Calculated properties

[HSEsol] Ti₅Fe₄Ni (No. 123): calculated electronic band gap = 0.00 eV
[vdW-DF-C09] Zn₂Ga₂N₂SO (No. 6): calculated electronic band gap = 0.31 eV
[PBEsol] FeGe2 (P4/mmm), no spin: calculated electronic band gap = 0.00 eV [measured: FeGe2 (I4/mcm): band gap 0 eV (metallic, no gap)]
[r²SCAN] Sn₂P₂O₇ (No. 14), on the lattice of Cu2P2O7: calculated electronic band gap = 2.55 eV
[HSE06] Rb2VBr2I4 (I4/mmm): calculated electronic band gap = 1.21 eV
[HSE03] Ag₅Al₂ (No. 139), at 7.5 GPa: calculated electronic band gap = 0.00 eV
[HSE06] zinc-blende FeN (No. 216): calculated electronic band gap = 0.00 eV
[WC] LiSr₂AuO₄ (No. 123): calculated electronic band gap = 1.39 eV
[r²SCAN] SnGe5 (Cm), at 2 GPa: calculated electronic band gap = 0.00 eV
[B3PW91] Ba₃As₂N (No. 189): calculated electronic band gap = 1.35 eV
[MVS] VPd₃ (No. 194), +1.5% biaxial strain in the (0001) plane: calculated electronic band gap = 0.00 eV
[HSE06] SnZrO₃ (No. 38): calculated electronic band gap = 2.86 eV
[HSE06] TeO₂ (No. 43): calculated electronic band gap = 4.69 eV [measured: TeO2 (α, P41212): optical gap 3.75 eV]
[HSEsol+SOC] NbRu₅CuAl₅ (No. 119): calculated electronic band gap = 0.00 eV
[MVS] alpha-N (Pa-3), started as Pa-3: calculated electronic band gap = 8.11 eV [measured: N2 (Pa-3): optical gap 8.5 eV (film, 6 K, VUV absorption)]
[PBEsol] CdAl4Sb4S (R3m): calculated electronic band gap = 0.56 eV